Benchmark for P5N5Br10 (P-1)

Volume. In the lab it is 25.67 Å³/atom (diffraction). Calculations give 25.51 Å³/atom with r2SCAN+rVV10.